Simulation summary

Measurements on BaVS3 (P63/mmc) find a volume of 21.97 Å³/atom (diffraction).
Task: estimate the GGA-PBEsol result for BaVS₃ (space group P6₃/mmc, #194).
Answer: atomic volume 21.1 A^3/atom

Task: estimate the PBEsol0 result for SiS₂ (space group Pa3̄, #205).
Answer: calculated VBM–CBM gap 0.57 eV

Measurements on FePO4 (Pnma) find an ordered moment of 4.15 μB (for Fe, at 2 K, by neutron diffraction, on a powder).
Q: What does PBE0 give for trigonal FePO₄ ((112̄0)-plane biaxial strain: -1%) (remark: not the ground state)?
A: The maximum local spin moment is 4.204 μ_B.

In the lab, NaNO3 (R-3c) shows a highest zone-centre phonon of 1384 cm⁻¹ (powder, film, micro-Raman).
Q: What does GGA-PBE give for NaNO₃ (space group R32, #155) (+4.5% [11̄00]/[0001] shear strain) (remark: without LO-TO splitting)?
A: The highest phonon wavenumber at q = 0 (without LO–TO splitting) is 1342 1/cm.

Q: What does GGA-PBEsol give for ordered Cd₀.₅Zn₀.₅Se (space group P6₃mc, #186) ((0001)-plane biaxial strain: +3%)?
A: The hole effective mass (harmonic mean over directions) is 0.213 m_0, the elastic strain energy is 12.46 meV per atom and the average in-plane stress (tensile positive) is 2.695 GPa.

Q: What does MACE-MPA-0 (machine-learned potential) give for ScBiAl₂O₆ (space group R3, #146) (remark: without LO-TO splitting)?
A: The highest phonon wavenumber at q = 0 (without LO–TO splitting) is 705 1/cm.

Task: estimate the MACE-MPA-0 (machine-learned potential) result for NbTi2W3N6 (space group P3m1) (at 10 GPa).
Answer: atomic volume 9.9 A^3/atom

Task: estimate the LDA result for ordered Sr₀.₅Ca₀.₅HfO₃ (space group I4̄2m, #121) ((001)-plane biaxial strain: -2.4%).
Answer: elastic strain energy 16.04 meV per atom and average in-plane stress (tensile positive) -8.762 GPa

Task: estimate the GGA-PBE result for ordered Cd₀.₅Zn₀.₅S (space group P3m1, #156) ((0001)-plane biaxial strain: -3%) (remark: without LO-TO splitting).
Answer: highest phonon wavenumber at q = 0 (without LO–TO splitting) 336 1/cm

Measurements on Sn (I41/amd) find a volume of 27.05 Å³/atom (diffraction).
Q: What does GGA-PBEsol give for hcp Sn (space group P6₃/mmc, #194) (initial structure: hcp)?
A: The atomic volume is 26.2 A^3/atom.

In experiments on K2SiF6 (Fm-3m), the highest zone-centre phonon is 722 cm⁻¹ (cubic, powder, infrared and INS).
Task: estimate the r²SCAN result for cubic K₂SiF₆ (remark: without LO-TO splitting).
Answer: highest phonon wavenumber at q = 0 (without LO–TO splitting) 733 1/cm

Q: What does SevenNet-l3i5 (machine-learned potential) give for LiBiS₃ (space group R3̄c, #167) (remark: doubtful: it relaxed to a cell whose proportions differ from the given one's by over 8%)?
A: The atomic volume is 22.6 A^3/atom.

Task: estimate the r2SCAN+rVV10 result for ordered Sn₀.₅Ge₀.₂₅Si₀.₂₅O₂ (space group Pm, #6) ((001)-plane biaxial strain: +1%).
Answer: me* 0.23 m_0

Task: estimate the PBE+rVV10L result for InAs (space group Immm, #71).
Answer: near-Fermi-level density of states (DOS, window half-width ≈ 0.4 eV) 0.529 states/eV per atom

Q: What does RPBE give for Fe₇Co₄Ni₃ (space group Pm, #6)?
A: The near-Fermi-level density of states (DOS, window half-width ≈ 0.4 eV) is 1.040 states/eV per atom, the spin polarisation in the vicinity of the Fermi level is -40.97 % and the maximum local spin moment is 2.574 μ_B.

Q: What does r²SCAN give for K2CuSb (space group Cmcm) (+1% biaxial strain in the (001) plane)?
A: The hole effective mass (harmonic mean over directions) is 1.411 m_0, the elastic strain energy is 0.638 meV per atom and the average in-plane stress (tensile positive) is 0.349 GPa.

Task: estimate the GGA-PBE result for Ni₂AgSn (space group Fm3̄m, #225).
Answer: atomic volume 14.8 A^3/atom

As measured, C (diamond, Fd-3m) has a band gap of 5.4 eV (0 K).
Task: estimate the HSE result for lonsdaleite (C) (space group P63/mmc).
Answer: calculated VBM–CBM gap 4.51 eV

Task: estimate the r²SCAN result for MgVAsO₆ (space group Cm, #8) (P = 3 GPa) (remark: doubtful).
Answer: hole effective mass (harmonic mean over directions) 2.085 m_0

Task: estimate the GGA-PBE result for KScCd₂F₈ (space group Cm, #8) (under uniaxial strain of +1.5% in the [010] direction) (remark: doubtful).
Answer: lattice parameter along the a axis 17.24 angstrom

Task: estimate the GGA-PBE result for MoMnN (space group Fdd2, #43).
Answer: atomic volume 11.1 A^3/atom

Task: estimate the SCAN result for Co₄MgPb (space group P6̄m2, #187) (P = 10 GPa).
Answer: near-Fermi-level density of states (DOS, window half-width ≈ 0.2 eV) 0.762 states/eV per atom, spin polarisation in the vicinity of the Fermi level -62.59 % and maximum local spin moment 1.881 μ_B

Q: What does r²SCAN give for TaN (space group P63/mmc)?
A: The lowest zone-center optical phonon frequency (negative if imaginary) is 119.2 1/cm.

Q: What does r²SCAN give for In3Al2As5 (space group R3m) (-1% biaxial strain in the (0001) plane)?
A: The elastic strain energy is 2.336 meV per atom and the average in-plane stress (tensile positive) is -1.434 GPa.